Calculated properties

a switching path (energies and Berry phases in r2SCAN) predicts that Li2TaVO6 (R3) has an intrinsic ferroelectric switching field Esw of 16.9 MV/cm.

r2SCAN predicts that Li2CdSiO4 (I-42m) has a maximum electromechanical coupling coefficient k_t² of 5.5 %, a largest d33 over all crystal orientations of 6.6 pC/N, a highest longitudinal piezoelectric stress constant of 0.85 C/m2, a maximum e31,f of 1.10 C/m2, a maximum piezoelectric voltage constant g33 of 88.1 mV m/N and a maximum energy harvesting figure of merit e31,f²/ε of 16.4 GPa.

Experimentally, GeO2 (rutile, P42/mnm) has a band gap of 4.68 eV (10 K, optical absorption). r2SCAN predicts that GeO2 (I-42d) has a calculated Eg of 4.56 eV.

HSE06 predicts that CaCl2 (Cmmm) has a net spin moment of 0.00 Bohr magnetons per atom.

r2SCAN+rVV10 gives LiAgGe2Te3 (R3m) a calculated Eg of 0.95 eV.

r2SCAN+rVV10 gives LaNb2Si2C (P4/mmm) a mass per unit volume of 6.16 g/cm³, an energy above the lowest-energy combination of other phases of 75 meV per atom, an energy of cohesion of 6.53 eV/atom and a density of states at the Fermi level of 0.55 per eV per atom.

r2SCAN+U gives CuNiO2 (C2/m) a net spin moment of 0.00 Bohr magnetons per atom.

r2SCAN+rVV10 gives BaPb3Cl8 (Pm-3m) a volume per atom of 29.1 Å^3/atom.